{"formula": "wurtzite BP", "sg": "P63mc", "xc": "DFT (PBE)", "calculated lowest direct bandgap [eV]": 2.735, "experimental value": "BP (F-43m): smallest direct gap = 4.25 eV (film, photo- and electroreflectance)"}
{"formula": "WMoO6", "sg": "P21", "case": "-2.25% uniaxial strain along [010]", "xc": "HSE06@PBE", "calculated lowest direct bandgap [eV]": 3.198}
{"formula": "monoclinic Ge₃SiO₈", "sg": "P2, no. 3", "xc": "HSE06@PBE", "calculated lowest direct bandgap [eV]": 3.902}
{"formula": "trigonal Zn₂SSe", "sg": "P3m1, no. 156", "xc": "HSE06@PBE", "calculated lowest direct bandgap [eV]": 2.539}
{"formula": "tetragonal LuSH", "sg": "P4/nmm, no. 129", "xc": "hybrid DFT (HSE06)", "calculated lowest direct bandgap [eV]": 1.253}
{"formula": "HfSSe", "case": "free-standing 2D crystal", "xc": "HSEsol", "calculated lowest direct bandgap [eV]": 2.310}
{"formula": "tetragonal BaTiO₂S", "sg": "P4/mmm, no. 123", "xc": "hybrid DFT (HSE06)", "calculated lowest direct bandgap [eV]": 1.798}
{"formula": "MgZn5STe5", "sg": "P3m1", "case": "on the lattice of CdZn5STe5", "xc": "HSEsol", "calculated lowest direct bandgap [eV]": 1.435}
{"formula": "cubic PbTiO3", "sg": "Pm-3m", "xc": "DFT (PBE)", "calculated lowest direct bandgap [eV]": 1.650}
{"formula": "InAl2N3", "sg": "P63mc", "case": "+3.38% shear strain between [1-100] and [0001]", "xc": "PBE+D3(BJ)", "calculated lowest direct bandgap [eV]": 1.288}
{"formula": "hexagonal MgS", "sg": "P6₃mc, no. 186", "xc": "WC", "calculated lowest direct bandgap [eV]": 3.281}
{"formula": "monoclinic ZrGeSi₂O₈", "sg": "C2/m, no. 12", "xc": "HSE06@PBE", "calculated lowest direct bandgap [eV]": 5.151}
{"formula": "Hf2ZrTiO8", "sg": "Cmmm", "case": "-2.4% biaxial strain in the (010) plane", "xc": "HSEsol", "calculated lowest direct bandgap [eV]": 4.418}
{"formula": "w-BN", "xc": "PBE+D3(BJ)", "calculated lowest direct bandgap [eV]": 8.354, "experimental value": "BN (hexagonal (h-BN), P63/mmc): smallest direct gap = 6.4 eV (film, 300 K, photocurrent spectroscopy)"}
{"formula": "orthorhombic SnSiO₄", "sg": "Cmmm, no. 65", "xc": "r2SCAN+D3(BJ)", "calculated lowest direct bandgap [eV]": 3.111}
{"formula": "hexagonal YAlO₃", "case": "at 4 GPa", "xc": "mBJ", "calculated lowest direct bandgap [eV]": 6.177}
{"formula": "Si₃H", "case": "free-standing 2D crystal, biaxial in-plane strain ε = -2%", "xc": "hybrid DFT (HSE06)", "calculated lowest direct bandgap [eV]": 2.555}
{"formula": "monoclinic AgAlMo₂O₈", "sg": "P2/c, no. 13", "xc": "optB88-vdW", "calculated lowest direct bandgap [eV]": 1.820}
{"formula": "monoclinic SnSi₅Ge₆", "sg": "Pm, no. 6", "case": "uniaxial [100] strain of -1.6%", "xc": "PW91", "calculated lowest direct bandgap [eV]": 0.340}
{"formula": "cubic KBiHf₂O₆", "sg": "Fm-3m, no. 225", "xc": "HSEsol", "calculated lowest direct bandgap [eV]": 2.025}
{"formula": "TaBiO4", "sg": "Cmcm", "xc": "DFT (PBEsol)", "calculated lowest direct bandgap [eV]": 2.785, "experimental value": "TaBiO4 (P-1): band gap = 3.06 eV (powder, UV-vis diffuse reflectance)"}
{"formula": "hexagonal RbPb₂PBr₂", "sg": "P-6m2, no. 187", "case": "(0001)-plane biaxial strain: -2%", "xc": "HSE06@PBE", "calculated lowest direct bandgap [eV]": 0.734}
{"formula": "hexagonal K₃Sb", "xc": "DFT (LDA)", "calculated lowest direct bandgap [eV]": 0.491, "experimental value": "band gap = 1.1 eV (hexagonal, n-type photocathode)"}
{"formula": "B1 GaN", "xc": "revTPSS", "calculated lowest direct bandgap [eV]": 2.569, "experimental value": "GaN (P63mc): band gap = 3.5 eV (bulk)"}